1. (0001) 9R Li surface (R-3m), 5.0 Å thick film: MEAM (force field) surface energy 0.4 J/m^2
2. Mo3ReS5Se3 (Cm), neutral V(S) defect (site 1 of 5), 24 atoms per supercell: DFT-HSE06 (remark: doubtful: the cells may differ in a second way, such as a distortion that only some of them made, so their differences needn't come from the stated change) N(E) within ~0.4 eV of E_F 0.236 states/eV per atom
3. FeCoPdNi (P4mm), neutral V(Ni) defect, 32 atoms per supercell: vdW-DF2 N(E) within ~0.4 eV of E_F 1.099 states/eV per atom, spin polarization P close to the Fermi level -62.38 %, cell spin magnetic moment 41.91 μB, highest spin moment of any atom 2.679 μB
4. (10-10) WTiC2 surface (P31m), 5.9 Å thick film: DFT-r2SCAN surface energy 2.3 J/m^2
5. TlInB2O6 (R-3): DFT-r2SCAN atomic volume 11 Å³/atom
6. BaRhPdBi2 (P-1): DFT (LDA) N(E) within ~0.4 eV of E_F 0.613 states/eV per atom
7. ZrCu2Ga (Fm-3m), (110) surface, 4.3 Å film: DFT-HSE06 calculated VBM–CBM gap 0.0 eV
8. TiNi2Ga (P4/mmm): PET-OMat-S (machine-learned potential) enthalpy of formation -0.4 eV/atom [measured: TiNi2Ga (Fm-3m): formation enthalpy -170 kJ/mol, or -0.441 eV per atom (give or take 0.023, by high-temperature direct reaction calorimetry)]
9. YScSe2 (P4/mmm), Cl(Se) defect (next to 2 Sc and 4 Y), substitution level 1/16: DFT-r2SCAN ΔE_sub 1.2 eV
10. Ca2Ta2O7 (C2/m), Nb(Ta) defect, substitution level 1/6: DFT-HSE06 lattice parameter along the a axis 6.690 Å, unit-cell parameter b 9.742 Å, unit-cell parameter c 5.527 Å, avg. dopant–NN distance (4 neighbors) 1.867 Å, ΔV_atom/V_atom -0.102 %
11. TiMoSi (P-62m), (10-10) surface, 17.8 Å film: PET-OMat-S (machine-learned potential) surface energy 2.4 J/m^2
12. ordered In1.5Ga0.5NAs (Amm2), neutral V(As) defect, pure-element reservoirs, 32-atom supercell: DFT-r2SCAN defect formation energy 0.7 eV